Simulation summary

- Cs2RbTaO8 (space group I-42m): DFT-LDA ΔEf -1.72 eV atom⁻¹
- BaHfC2 (space group R3m): DFT (PBEsol) ΔEf 0.81 eV atom⁻¹
- Nb2TaVO8 (space group Cmm2): DFT (PBE) (remark: not the ground state; doubtful: it includes the strain energy of another functional's geometry) ΔEf -2.48 eV atom⁻¹
- GePbCSn (space group P3m1): MACE-MPA-0 (machine-learned potential) ΔEf 0.70 eV atom⁻¹
- Ta2CrN3 (space group P-6): TPSS (remark: doubtful: it includes the strain energy of another functional's geometry) ΔEf -0.79 eV atom⁻¹
- Lu2CuGa8 (space group P4/mmm): DFT (PBE) ΔEf -0.36 eV atom⁻¹
- Be3Cd2Zn2Te7 (space group R3m): DFT (PBEsol) ΔEf -0.31 eV atom⁻¹
- B13Si2 (space group R-3m): PET-OMAD-S (machine-learned potential) ΔEf 0.26 eV atom⁻¹
- Sc2Sb2SeSTe4 (space group Imm2): DFT (PBEsol) ΔEf -0.46 eV atom⁻¹
- ordered Hf0.5Zr0.5Si (space group P2_1/c): PET-OMAD-S (machine-learned potential) ΔEf -0.96 eV atom⁻¹
- Ir4CdAlB4 (space group C2/m): vdW-DF2 (remark: doubtful: it includes the strain energy of another functional's geometry) ΔEf -0.15 eV atom⁻¹
- CdCaF4 (space group Cmmm): DFT (PBEsol) ΔEf -3.00 eV atom⁻¹
- AlGa2As3 (space group Imm2): DFT (PBE) ΔEf -0.40 eV atom⁻¹
- Pt2In3Al (space group Cmmm): DFT (PBE) (remark: doubtful: it includes the strain energy of another functional's geometry) ΔEf -0.53 eV atom⁻¹
- In4Ga3As7 (space group R3m), R3m order with 43% unlike pairs: SevenNet-l3i5 (machine-learned potential) ΔEf -0.26 eV atom⁻¹
- dicalcium silicide (Ca2Si) (space group Fm-3m): DFT (PBE) ΔEf -0.45 eV atom⁻¹; vs experimental value: Ca2Si (Pnma): formation enthalpy -168 kJ/mol, or -0.5804 eV/atom (powder, 298 K, Knudsen effusion mass spectrometry and microbalance)